{"formula": "C16 Zr2Ni", "sg": "I4/mcm", "xc": "r2SCAN", "density of states within about 0.2 eV of the Fermi level [states/eV per atom]": 0.940}
{"formula": "orthorhombic Sn2SbVO6", "sg": "#25", "xc": "PBEsol", "density of states within about 0.2 eV of the Fermi level [states/eV per atom]": 0.253, "spin polarisation near the Fermi level [%]": 71.99}
{"formula": "trigonal InGaAlAs3", "sg": "#156", "case": "uniaxial strain ε = +0.75% along [11-20]", "xc": "PBE", "lattice constant a [Å]": 4.162, "lattice constant c [Å]": 10.21, "density [g/cm³]": 4.705, "mean distance to the nearest neighbour [Å]": 2.514, "shortest distance from Al to its first shell of neighbours [Å]": 2.469, "longest distance from Al to its first shell of neighbours [Å]": 2.531}
{"formula": "MgSnS2", "case": "isolated sheet, uniaxial strain of +2% parallel to the shortest primitive vector", "xc": "HSE06@PBE", "remark": "doubtful", "electron affinity [eV]": 4.41}
{"formula": "WMoS4", "case": "isolated sheet, uniaxially strained in-plane by +2%, normal to a shortest lattice vector", "xc": "PBEsol", "remark": "doubtful", "hole mass (harmonic mean over directions) [m_e]": 0.473}
{"formula": "rhombohedral BiSbSe2Te", "sg": "#160", "case": "uniaxial strain ε = -1% along [1-100]", "xc": "PET-OMAD-S+D3(BJ) (machine-learned potential)", "energy relative to the unstrained cell [meV/atom]": 0.483, "uniaxial stress, positive in tension [GPa]": -0.568}
{"formula": "TaW", "sg": "Cmmm", "case": "+1.2% biaxial strain in the (001) plane", "xc": "PET-OMat-S (machine-learned potential)", "volume [Å³/atom]": 17.3}
{"formula": "monoclinic SiGe5P8", "sg": "#6", "case": "pressurized to 1.5 GPa", "xc": "r2SCAN", "volume [Å³/atom]": 22.2}
{"formula": "monoclinic CdMnSeTe", "sg": "#8", "case": "uniaxial strain ε = -1.5% along [100]", "xc": "r2SCAN", "net moment [μB/atom]": 0.00}
{"formula": "zinc-blende GaN", "sg": "F-43m", "case": "+1.2% biaxial strain in the (001) plane", "xc": "LDA", "energy relative to the unstrained cell [meV/atom]": 2.579, "mean in-plane stress, positive in tension [GPa]": 3.022}
{"formula": "Nb3Mo3Al2", "sg": "Pmm2", "case": "-0.8% uniaxial strain along [100]", "xc": "PBEsol", "volume [Å³/atom]": 15.8}
{"formula": "orthorhombic Hf3ZrN4", "sg": "#65", "case": "(001) in-plane biaxial strain of -1%", "xc": "PBE", "longest distance from N to its first shell of neighbours [Å]": 2.305, "strain normal to the (001) plane [%]": 0.714}
{"formula": "tetragonal platinum dialuminide", "sg": "#140", "experimental value": "PtAl2 (Fm-3m): formation enthalpy = -252 kJ/mol (quoted from the de Boer and Pretorius compilations)", "xc": "PBE", "energy of formation [eV/atom]": -0.69}
{"formula": "hexagonal TiSn", "sg": "#194", "xc": "PBEsol", "density [g/cm³]": 5.298, "mean distance to the nearest neighbour [Å]": 2.696, "lattice constant a [Å]": 4.729, "lattice constant c [Å]": 5.392, "mean distance from the Ti site to its 4 nearest neighbours [Å]": 2.713}
{"formula": "Sc4Mn7Al", "sg": "P-3m1", "case": "-1% uniaxial strain along [11-20]", "xc": "r2SCAN", "mean transverse strain [%]": 0.354}
{"formula": "TaWS4", "sg": "P-6m2", "case": "-0.5% biaxial strain in the (0001) plane", "xc": "r2SCAN", "calculated band gap [eV]": 0.00}
{"formula": "face-centered cubic iridium", "case": "(111) in-plane biaxial strain of +0.75%", "xc": "LDA", "density of states within about 0.2 eV of the Fermi level [states/eV per atom]": 0.902, "mean Fermi velocity [10⁵ m/s]": 8.020, "energy relative to the unstrained cell [meV/atom]": 4.074, "mean in-plane stress, positive in tension [GPa]": 6.219}
{"formula": "Ca2SrP2O8", "sg": "R-3m", "case": "+3.6% uniaxial strain along [0001]", "xc": "PBEsol", "mean electron mass [m_e]": 1.43}
{"formula": "trigonal Zn3Hg3S3TeSe2", "sg": "#157", "xc": "AM05", "calculated smallest direct gap [eV]": 0.505}
{"formula": "hexagonal GeSi2C3", "sg": "#186", "xc": "HSE03", "calculated band gap [eV]": 2.60}
{"formula": "monoclinic HfTi2TaSi8", "sg": "#6", "xc": "rSCAN", "calculated band gap [eV]": 0.00}
{"formula": "rhombohedral Mg2SiGeO6", "sg": "#146", "xc": "MACE-MPA-0 (machine-learned potential)", "energy of formation [eV/atom]": -2.57}
{"formula": "CrMoN2", "sg": "P-3m1", "case": "-3% biaxial strain in the (10-10) plane, other dimensions held", "xc": "PBE", "remark": "doubtful", "mean distance to the nearest neighbour [Å]": 2.027, "shortest distance from N to its first shell of neighbours [Å]": 1.995, "longest distance from N to its first shell of neighbours [Å]": 2.131}
{"formula": "hexagonal CoNiSi", "sg": "#194", "xc": "PET-OMat-S (machine-learned potential)", "energy of formation [eV/atom]": -0.44}